First-principles data

We ran DFT-PBEsol on ZrGa2-type TiAl$_{2}$ (-1.2% isotropic strain within the (001) plane) and found that its mean atomic volume is 15 Å^3/atom. In experiments on unstrained TiAl2 (Cmmm), the volume is 16.09 Å³/atom (diffraction). When Rb$_{6}$OBr$_{4}$ (space group No. 167) is calculated with DFT-PBE, the mean atomic volume is 39 Å^3/atom. As measured, Rb6OBr4 (R-3c) has a volume of 36.95 Å³/atom (diffraction). We ran DFT-PBEsol on LaScO$_{3}$ (space group No. 167) and found that its mean atomic volume is 13 Å^3/atom. Measurements on LaScO3 (Pnma) find a volume of 13.31 Å³/atom (diffraction). We ran PET-OMat-S (machine-learned potential) on B$_{3}$AsSb$_{2}$ (space group No. 119) and found that its mean atomic volume is 17 Å^3/atom. We ran DFT-PBE on Pb2HfTiO6 (space group Pmm2) (-0.75% uniaxial strain along [010]) and found that its mean atomic volume is 14 Å^3/atom. When YScInN3 (space group I4mm) is calculated with DFT-PBE, the mean atomic volume is 13 Å^3/atom. We ran DFT-PBEsol on YInAlN$_{3}$ (space group No. 99) (P = 3 GPa) and found that its mean atomic volume is 12 Å^3/atom. When Ti$_{5}$Nb$_{2}$C$_{3}$N$_{4}$ (space group No. 160) (P = 8 GPa) is calculated with GFN1-xTB (tight binding), the mean atomic volume is 9 Å^3/atom. We ran GFN1-xTB (tight binding) on GeSi$_{4}$C$_{5}$ (space group No. 8) (+1.5% isotropic strain within the (100) plane) and found that its mean atomic volume is 12 Å^3/atom. When GaAl2P3 (space group P3m1) (-0.5% biaxial strain in the (11-20) plane) is calculated with PET-OMAD-S (machine-learned potential), the mean atomic volume is 20 Å^3/atom. We ran vdW-DF-cx on Na$_{4}$RuIrO$_{6}$ (space group No. 5) (P = 2 GPa) and found that its mean atomic volume is 11 Å^3/atom. When HfNaTeSe (space group No. 160) (P = 8 GPa) is calculated with DFT-PBE, the mean atomic volume is 22 Å^3/atom.